Calculated properties

HSE06 predicts that CdSnO3 (cadmium metastannate) (R-3c, rhombohedral) has a theoretical minimum vertical band gap of 2.465 eV and a median energy of optical excitations of 9.876 eV. As measured, CdSnO3 (Pnma) has a band gap of 3.0 eV (powder).
r2SCAN-L predicts that Al2Bi2BaO7 (R32, rhombohedral) (uniaxial strain ∥ [0001]: -3%) has a theoretical minimum vertical band gap of 3.441 eV.
PBEsol predicts that ilmenite-type zinc metasilicate ((10-10)-plane biaxial strain: +2%) has a theoretical minimum vertical band gap of 3.681 eV.
HSE06+D3(BJ) predicts that ScHI2 (R3m) has a theoretical minimum vertical band gap of 3.078 eV and a hole effective mass mh* harmonically averaged over directions of 1.292 mₑ.
DSH predicts that CdPb2Br6 (P-31m, trigonal) has a theoretical minimum vertical band gap of 4.373 eV.
PBEsol predicts that In2BiScO6 (P-6m2, hexagonal) (constrained to the YBiIn2O6 lattice) has a theoretical minimum vertical band gap of 1.881 eV.
r2SCAN50 predicts that SiC (silicon carbide) (P3m1, trigonal) ((11-20)-plane biaxial strain: -1%) has a theoretical minimum vertical band gap of 6.609 eV. Experiment gives unstrained SiC (3C, F-43m) a smallest direct gap of 6.0 eV (298 K).
HISS+SOC predicts that CoAuO2 (P63/mmc, hexagonal) (uniaxial strain ∥ [0001]: -1.5%) has a theoretical minimum vertical band gap of 2.475 eV.
HSE06 predicts that GaInAs2 (P3m1, trigonal) ((10-10)-plane biaxial strain: +0.8%) has a theoretical minimum vertical band gap of 0.396 eV. In the lab, Ga0.5In0.5As (alloy, F-43m) shows a band gap of 0.72 eV (polycrystal, 300 K, direct, n = 5e16 to 2.5e18 cm-3, photoconductivity).
HSE06 gives MnSr3N3 (Cmcm, orthorhombic) a theoretical minimum vertical band gap of 1.727 eV and a maximum local spin moment of 2.076 μB.
HSE06 gives Al8P5As3 (Amm2, orthorhombic) (constrained to the Al8P5Sb3 lattice) a theoretical minimum vertical band gap of 2.271 eV, a hole effective mass mh* harmonically averaged over directions of 0.293 mₑ, a Hill-averaged shear modulus GH of 45.95 GPa, a Young's modulus E in the Hill approximation of 108.3 GPa, an isotropic Poisson ratio (VRH) of 0.179 and an aggregate compressional wave velocity VP of 6.683 km s⁻¹.
HSE06+D3 gives InBiTe3 (R3m, rhombohedral) a theoretical minimum vertical band gap of 1.254 eV and a hole effective mass mh* harmonically averaged over directions of 0.408 mₑ.
HSE06+D3 gives C18H16N2O4 (P-1, triclinic) ((100)-plane biaxial strain: -1%) a theoretical minimum vertical band gap of 3.654 eV and a hole effective mass mh* harmonically averaged over directions of 3.706 mₑ.
HSE06 gives CSe2 (Cmce) a theoretical minimum vertical band gap of 2.812 eV.
evGW@r2SCAN predicts that SrAg2GeS2Se2 (P1) (-1% biaxial strain in the (010) plane) has a theoretical minimum vertical band gap of 1.323 eV.
MS-PBEl gives ZnCd3S4 (P-43m, cubic) a theoretical minimum vertical band gap of 1.632 eV.
SCAN gives Ga2BaSe4 (Cccm, orthorhombic) ((010)-plane biaxial strain: +0.75%) a theoretical minimum vertical band gap of 2.338 eV.
MS2 gives GaAl5P5As (P3m1) a theoretical minimum vertical band gap of 2.370 eV.
GW (G0W0 from r2SCAN) predicts that MgHg2Zn3Te6 (P3m1) has a theoretical minimum vertical band gap of 1.204 eV.
HSE06 predicts that ZnBaNaSb (F-43m, cubic) (constrained to the NaBaHgSb lattice) has a theoretical minimum vertical band gap of 1.192 eV, a Hill-averaged shear modulus GH of 10.56 GPa, a Young's modulus E in the Hill approximation of 27.31 GPa, a c11 of 40.42 GPa, a c12 of 12.79 GPa and a c44 of 8.81 GPa.
BEEF-vdW predicts that GaBr2 (gallium dibromide) (Cm, monoclinic) has a theoretical minimum vertical band gap of 3.402 eV.
GW (G0W0 from r2SCAN) gives TlPbCl3 (thallium lead trichloride) (Pnma, orthorhombic) (constrained to the TlPbBr3 lattice) (remark: doubtful: a control may not isolate what it is meant to, or may not be quite as described) a theoretical minimum vertical band gap of 4.765 eV.
LDA gives Mg5CaAs4 (P-3m1, trigonal) a theoretical minimum vertical band gap of 1.097 eV.
r2SCAN gives KH2PO3Se (Cm, monoclinic) (+3.6% shear deformation between [100] and [010]) a theoretical minimum vertical band gap of 4.582 eV.
HSE06 gives PbBeNa2P2 (P3m1, trigonal) ((0001)-plane biaxial strain: -3%) a theoretical minimum vertical band gap of 0.843 eV, an energy relative to the unstrained structure of 18.49 meV atom⁻¹ and an average in-plane normal stress (+ tensile, − compressive) of -4.711 GPa.
PBE0 predicts that C3H5NS2 (P-1, triclinic) (under 4.5 GPa pressure) has a theoretical minimum vertical band gap of 4.213 eV.
RS-DDH gives C11H8BrN3O (P-1) (at 1 GPa) a theoretical minimum vertical band gap of 4.331 eV.
evGW0@r2SCAN predicts that Ti2InYO7 (Imma, orthorhombic) has a theoretical minimum vertical band gap of 2.913 eV.
HSE06+D3 gives C7H7BrN2S (P-1) (at 2 GPa) a theoretical minimum vertical band gap of 4.371 eV and a hole effective mass mh* harmonically averaged over directions of 2.130 mₑ.
LDA predicts that VNa3Te4 (P-43m, cubic) has a theoretical minimum vertical band gap of 1.089 eV.
MS-PBEl gives Sr4CdS5 (I4/m) (on the lattice of Sr4PbS5) a theoretical minimum vertical band gap of 2.412 eV.
GW (G0W0 from r2SCAN) predicts that ZrPbSc2O6 (R3, rhombohedral) has a theoretical minimum vertical band gap of 4.380 eV and a median energy of optical excitations of 8.182 eV.